compound	symmetry	functional	remark	result	experiment
bunsenite (NiO)	-	r²SCAN+rVV10	not the ground state	crystal density 6.814 g/cc; mean nearest-neighbor separation 2.088 Å; cell parameter a 4.176 Å; mean distance d_avg of the 3 nearest atoms from the Ni site 2.088 Å	density 6.81 g/cm³, a = 4.177 Å (rock-salt)
ordered AlTe0.25Se0.25S0.5	R3m	r²SCAN+D3(BJ)	-	crystal density 3.174 g/cc; mean nearest-neighbor separation 2.435 Å; cell parameter a 3.739 Å; unit-cell parameter c 49.10 Å; mean distance d_avg of the 4 nearest atoms from the Al site 2.470 Å	-
CsTlLi2Sn2S4	Cm	DFT (PBEsol)	-	crystal density 4.576 g/cc; mean nearest-neighbor separation 2.591 Å; cell parameter a 14.90 Å; lattice parameter b 3.916 Å; unit-cell parameter c 9.438 Å; angle between the a and c axes of the conventional cell 109.2 degrees	-
Mg3Hf3NiPd5	Cmm2	DFT (r2SCAN)	-	crystal density 9.730 g/cc; mean nearest-neighbor separation 2.744 Å; cell parameter a 4.583 Å; lattice parameter b 13.77 Å; unit-cell parameter c 6.487 Å; average distance from Pd to its 14 nearest neighbors 2.998 Å	-